First-principles data

compound; symmetry; case; method; remark; result; experiment
Au; Fm-3m; (111) surface, 9.4 Å film; PBE+D4; -; electronic DOS in a window of about ±0.2 eV centered on the Fermi energy 0.309 states/eV per atom; -
ordered TiSe₀.₅S₀.₅; No. 44; (100) face, thickness t = 9.9 Å; DFT (PBEsol); -; surface energy 1.69 J m-2; -
CoCuAl2; Cmme; -; EAM (force field); doubtful: it relaxed to a cell whose proportions differ from the given one's by over 8%; lowest zone-center optical phonon frequency (negative if imaginary) 102.8 cm⁻¹; -
CaMg₉Fe₂; No. 191; -; MACE-MPA-0 (machine-learned potential); -; formation energy from the elements 0.15 eV per atom; -
IrCoCu₂Al₄; No. 35; neutral vacant Al site (site 3 of 3), supercell size: 32 atoms, reference: pure elements; optB88-vdW; doubtful: it includes the strain energy of another functional's geometry; formation energy 2.50 eV; -
InAl₂Sb₃; No. 156; -; PET-OMAD-S+D3(BJ) (machine-learned potential); -; mean atomic volume 29.8 Å³/atom; -
HfTa₃C₄; No. 221; P substituting for C (next to 2 Hf and 4 Ta), 1 in every 16 substituted; DFT (PBE); -; electronic DOS in a window of about ±0.4 eV centered on the Fermi energy 0.316 states/eV per atom; -
NbC; No. 139; biaxially strained by +1.6% in the (001) plane; DFT (PBE); -; electronic DOS in a window of about ±0.4 eV centered on the Fermi energy 0.377 states/eV per atom; -
zincblende BP; No. 216; (110) face, thickness t = 6.4 Å; hybrid DFT (HSE06); -; calculated min. direct gap 2.281 eV; BP (F-43m): smallest direct gap 4.25 eV (film, photo- and electroreflectance)
fcc Cu; -; (001) face, thickness t = 10.7 Å; DFT (PBEsol); -; surface energy 1.78 J m-2; Cu (Fm-3m): mean surface energy 1.725 J/m² (crystal-vapour)
1T-HfSe2; P-3m1; sheet, 2 layers; HSE06@PBE; -; CBM depth below vacuum 4.67 eV; -
CaZn₃Cu₂; No. 65; -; DFT (PBE); doubtful: it includes the strain energy of another functional's geometry; E_mix (ref. CaCu₅ and CaZn₅, both P6/mmm) -30.55 meV atom⁻¹; -